| Compound | Symmetry | experiment | Functional | Enthalpy of formation [eV/atom] |
|---|---|---|---|---|
| CaBe2N2 | Fddd, No. 70 | - | DFT (PBE) | -1.01 |
| TiMo8Pt | Pmma, No. 51 | - | DFT (PBE) | -0.12 |
| VRh2Al2 | P4mm, No. 99 | - | DFT (r2SCAN) | -0.90 |
| RbMnF4 | C2/m | - | r²SCAN+U | -2.95 |
| Cs2Te | P4/nmm, No. 129 | Cs2Te (Pnma): formation enthalpy -363 kJ/mol (at 298.15 K, by solution calorimetry) | DFT (PBE) | -0.99 |
| Cs2Tl2Al3F13 | P4/mmm, No. 123 | - | DFT (r2SCAN) | -3.33 |
| ScHfFe3Ga | P-3m1, No. 164 | - | DFT (r2SCAN) | -0.33 |
| MnAg4O2 | R-3m | - | DFT (r2SCAN) | -0.82 |
| AcPt2Tl | Pmma, No. 51 | - | DFT (r2SCAN) | -0.84 |
| Cs3Mo2Br9 | P-3m1 | - | r²SCAN+rVV10 | -1.35 |
| K2B6H6 | Fm-3m, No. 225 | - | DFT (r2SCAN) | -0.35 |
| LiGeP | P63mc, No. 186 | - | r²SCAN+rVV10 | -0.35 |
| CsCl-type FeSi | - | FeSi (P213): formation enthalpy -75 kJ/mol, or -0.39 eV/atom | r²SCAN+rVV10 | -0.30 |
| Ba2AsP5 | P1, No. 1 | - | r²SCAN+rVV10 | -0.83 |
| Ta4As3Te | P-6m2 | - | DFT (r2SCAN) | -0.43 |
| PdSnF6 | R-3 | - | DFT (PBE) | -1.94 |
| La2ReRuSi2 | P-4m2, No. 115 | - | DFT (r2SCAN) | -0.64 |
| Cs2TlNiO4 | C2/m | - | r²SCAN+U | -1.14 |
| MgZnS2 | Pna21 | - | r²SCANh | -1.34 |
| Nb3C2N | P63/mcm, No. 193 | - | DFT (r2SCAN) | -0.81 |
| half-Heusler NbRuSb | F-43m | - | r²SCAN+rVV10 | -0.52 |
| L10 MnRh | - | - | DFT (PBE) | -0.24 |
| vacancy-ordered double perovskite Cs2PdCl6 | - | - | DFT (PBE) | -1.26 |
| IrVCl6 | R-3, No. 148 | - | r²SCAN+U | -0.99 |
| NdReB2 | Pnma, No. 62 | - | DFT (PBE) | -0.33 |
| TlLuMg2O5 | P63/mmc, No. 194 | - | DFT (r2SCAN) | -2.42 |
| Co3Be2Si | Immm, No. 71 | - | DFT (r2SCAN) | -0.43 |
| KFe2F6 | P4/mmm, No. 123 | - | r²SCAN+U | -2.71 |
| Fe2RhIr | Fm-3m, No. 225 | - | DFT (r2SCAN) | -0.21 |
| ThUAs2 | R-3m, No. 166 | - | DFT (r2SCAN) | -1.39 |
| Tl2PbF6 | P-3m1, No. 164 | - | r²SCAN+rVV10 | -2.13 |
| Li3Ni2In3O8 | C2 | - | r²SCAN+U | -1.80 |